At the GGA-PBEsol level, rhombohedral Cd2Dy4LiRe in R-3m shows a density of 9.436 g/cm³, a mean distance to the nearest neighbour of 2.983 Å, a lattice constant a of 5.117 Å, a lattice constant c of 24.86 Å and a mean distance from the Re site to its 8 nearest neighbours of 3.009 Å.
At the GGA-PBE level, cubic AlBi2FeO6 in Fm-3m shows a density of 9.012 g/cm³, a mean distance to the nearest neighbour of 2.055 Å, a lattice constant a of 7.605 Å and a mean distance from the Bi site to its 12 nearest neighbours of 2.689 Å.
According to GGA-PBEsol, SrCaHf2O6 in P4/mmm has a density of 7.104 g/cm³, a mean distance to the nearest neighbour of 2.208 Å, a lattice constant a of 5.769 Å, a lattice constant c of 4.079 Å and a mean distance from the Hf site to its 6 nearest neighbours of 2.040 Å.
At the GGA-PBEsol level, rock-salt lanthanum monosulphide in Fm-3m shows a density of 5.808 g/cm³, a mean distance to the nearest neighbour of 2.902 Å, a lattice constant a of 5.804 Å and a mean distance from the La site to its 6 nearest neighbours of 2.902 Å. As measured, LaS (Fm-3m) has a density of 5.61 g/cm³ (x-ray) and a = 5.854 Å (cubic).
According to GGA-PBE, hexagonal CO4Si in P-6m2 has a density of 2.121 g/cm³, a mean distance to the nearest neighbour of 1.431 Å, a lattice constant a of 4.864 Å, a lattice constant c of 7.954 Å and a mean distance from the C site to its 4 nearest neighbours of 1.374 Å.
According to GGA-PBE, rhombohedral Cu2KO3Rb in R-3m has a density of 2.796 g/cm³, a mean distance to the nearest neighbour of 2.176 Å, a lattice constant a of 6.219 Å, a lattice constant c of 15.94 Å and a mean distance from the Cu site to its 3 nearest neighbours of 1.826 Å.
At the LDA level, orthorhombic CdS4Sc2 in Aem2 shows a density of 3.203 g/cm³, a mean distance to the nearest neighbour of 2.406 Å, a lattice constant a of 7.733 Å, a lattice constant b of 7.998 Å and a lattice constant c of 11.09 Å.
According to GGA-PBEsol, monoclinic Hf2N3V in C2/m has a density of 11.96 g/cm³ and a mean distance to the nearest neighbour of 2.165 Å.
At the GGA-PBE level, hexagonal bismuth antimonide in P63/mmc shows a density of 8.269 g/cm³, a mean distance to the nearest neighbour of 3.219 Å, a lattice constant a of 4.427 Å, a lattice constant c of 7.826 Å and a shortest distance from Bi to another atom of 3.219 Å. Experiment gives BiSb (R-3m) a density of 8.392 g/cm³ (284.15 K, specific gravity of Bi-Sb alloy).
According to GGA-PBEsol, L12 FePd3 in Pm-3m has a density of 11.13 g/cm³, a mean distance to the nearest neighbour of 2.705 Å, a lattice constant a of 3.825 Å and a mean distance from the Fe site to its 12 nearest neighbours of 2.705 Å. In the lab, FePd3 (Pm-3m) shows a = 3.851 Å (cP4, L1_2 type).
According to GGA-PBEsol, rhombohedral GaGe2V in R3m has a density of 6.806 g/cm³, a mean distance to the nearest neighbour of 2.692 Å, a lattice constant a of 2.809 Å, a lattice constant c of 28.48 Å and a mean distance from the Ga site to its 13 nearest neighbours of 2.886 Å.
At the GGA-PBE level, rhombohedral ordered Hf0.25Zr0.75Se2 in R-3m shows a density of 6.295 g/cm³, a mean distance to the nearest neighbour of 2.844 Å, a lattice constant a of 4.655 Å, a lattice constant c of 45.71 Å and a mean distance from the Se site to its 4 nearest neighbours of 2.853 Å.
According to PBE+D3(BJ), hexagonal ReS8W3 in P-6m2 has a density of 7.953 g/cm³, a mean distance to the nearest neighbour of 2.404 Å, a lattice constant a of 3.154 Å, a lattice constant c of 24.10 Å and a mean distance from the W site to its 6 nearest neighbours of 2.408 Å.
According to PBE+D3(BJ), CdI2-type platinum(IV) selenide has a density of 9.877 g/cm³, a mean distance to the nearest neighbour of 2.526 Å, a lattice constant a of 3.772 Å, a lattice constant c of 4.818 Å and a mean distance from the Se site to its 3 nearest neighbours of 2.526 Å. Measurements on it find a density of 9.53 g/cm³ and a = 3.728, c = 5.031 Å (diffraction).
According to GGA-PBE, HfC in P63/mmc has a density of 10.64 g/cm³, a mean distance to the nearest neighbour of 2.222 Å, a lattice constant a of 3.849 Å, a lattice constant c of 4.634 Å and a mean distance from the Hf site to its 4 nearest neighbours of 2.246 Å. Experimentally, HfC (NaCl type, Fm-3m) has a density of 12.67 g/cm³ (X-ray density).
At the LDA level, tetragonal BaO6PbZr2 in P4/mmm shows a density of 7.334 g/cm³, a mean distance to the nearest neighbour of 2.232 Å, a lattice constant a of 4.132 Å, a lattice constant c of 8.259 Å and a shortest distance from Pb to another atom of 2.914 Å.
At the GGA-PBEsol level, cubic Ba2BiSe6Ta in Fm-3m shows a density of 6.350 g/cm³, a mean distance to the nearest neighbour of 2.796 Å, a lattice constant a of 10.60 Å and a mean distance from the Se site to its first shell of neighbours of 2.527 Å.
According to GGA-PBEsol, orthorhombic HNaSe in Pbcm has a density of 3.040 g/cm³, a mean distance to the nearest neighbour of 1.962 Å, a lattice constant a of 3.836 Å, a lattice constant b of 7.496 Å, a lattice constant c of 7.824 Å and a mean distance from the Se site to its first shell of neighbours of 1.500 Å.
At the GGA-PBEsol level, trigonal AlGa2P2Sb in P3m1 shows a density of 4.236 g/cm³, a mean distance to the nearest neighbour of 2.401 Å, a lattice constant a of 4.006 Å, a lattice constant c of 9.875 Å and a mean distance from the Sb site to its 4 nearest neighbours of 2.573 Å.
At the GGA-PBEsol level, Sn3ZrPtS7 in I4mm shows a density of 5.255 g/cm³, a mean distance to the nearest neighbour of 2.450 Å, a lattice constant a of 4.606 Å, a lattice constant c of 25.82 Å and a mean distance from the Sn site to its first shell of neighbours of 2.943 Å.
At the r2SCAN+rVV10 level, orthorhombic HfNbSe8W2 in Pmm2 shows a density of 7.962 g/cm³, a mean distance to the nearest neighbour of 2.561 Å, a lattice constant a of 3.416 Å, a lattice constant b of 13.01 Å, a lattice constant c of 5.966 Å and a mean distance from the Hf site to its 6 nearest neighbours of 2.640 Å.
According to GGA-PBE, hexagonal C3Si2Zr in P63mc has a density of 4.096 g/cm³, a mean distance to the nearest neighbour of 1.948 Å, a lattice constant a of 3.233 Å, a lattice constant c of 16.43 Å and a mean distance from the Zr site to its 4 nearest neighbours of 2.145 Å.
At the GGA-PBEsol level, Y3GaAlN5 in Cm shows a density of 5.816 g/cm³, a mean distance to the nearest neighbour of 2.142 Å, a lattice constant a of 10.62 Å, a lattice constant b of 3.226 Å, a lattice constant c of 8.043 Å and a β of the conventional cell of 116.0 °.
According to GGA-PBEsol, rhombohedral ordered HgS0.5Se0.5 in R-3m has a density of 9.827 g/cm³, a mean distance to the nearest neighbour of 2.769 Å, a lattice constant a of 3.937 Å, a lattice constant c of 19.34 Å and a mean distance from the Hg site to its 6 nearest neighbours of 2.787 Å.
At the GGA-PBEsol level, cubic potassium metaniobate ((001) in-plane biaxial strain of +2.25%) shows a density of 4.554 g/cm³, a mean distance to the nearest neighbour of 2.173 Å, a shortest distance from K to its first shell of neighbours of 2.839 Å, a longest distance from K to its first shell of neighbours of 2.881 Å and a strain normal to the (001) plane of -0.771 %. Experiment gives unstrained KNbO3 (cubic perovskite, Pm-3m) a density of 4.634 g/cm³ (calculated from crystal structure).
According to GGA-PBE, ferberite (ferrous tungstate) (spins antiparallel between neighbouring (001) planes) has a density of 7.480 g/cm³ and a mean distance to the nearest neighbour of 1.904 Å. As measured, FeWO4 (ferberite, monoclinic, P2/c) has a density of 7.52 g/cm³ (X-ray).
At the r²SCAN level, cubic Al2Ir in Fm-3m shows a density of 8.165 g/cm³, a mean distance to the nearest neighbour of 2.533 Å, a lattice constant a of 5.851 Å and a mean distance from the Ir site to its 8 nearest neighbours of 2.533 Å.
According to r²SCAN, orthorhombic Cd3HgS2Se2 in Pmm2 has a density of 5.774 g/cm³, a mean distance to the nearest neighbour of 2.585 Å, a lattice constant a of 4.263 Å, a lattice constant b of 4.265 Å, a lattice constant c of 12.02 Å and a mean distance from the Cd site to its 4 nearest neighbours of 2.604 Å.
At the GGA-PBEsol level, trigonal C2SiTi in P3m1 shows a density of 3.587 g/cm³, a mean distance to the nearest neighbour of 1.929 Å, a lattice constant a of 3.197 Å, a lattice constant c of 20.91 Å and a mean distance from the Ti site to its 4 nearest neighbours of 1.997 Å.
At the r²SCAN level, monoclinic B3Ga3In2N8 in Pm shows a density of 5.965 g/cm³, a mean distance to the nearest neighbour of 1.724 Å, a lattice constant a of 5.282 Å, a lattice constant b of 3.052 Å, a lattice constant c of 10.07 Å and a β of the conventional cell of 90.14 °.
According to GGA-PBEsol, hexagonal C3NSc5 in P63mc has a density of 3.324 g/cm³, a mean distance to the nearest neighbour of 2.131 Å, a lattice constant a of 3.718 Å, a lattice constant c of 22.94 Å and a mean distance from the Sc site to its first shell of neighbours of 2.160 Å.
According to GGA-PBEsol, AlB2-type yttrium disilicide has a density of 4.317 g/cm³, a mean distance to the nearest neighbour of 2.585 Å, a lattice constant a of 4.075 Å, a lattice constant c of 3.881 Å and a mean distance from the Si site to its 3 nearest neighbours of 2.353 Å. In experiments on YSi2 (P6/mmm), the density is 4.265 g/cm³ (hexagonal, X-ray) and a = 3.85, c = 4.14 Å (diffraction).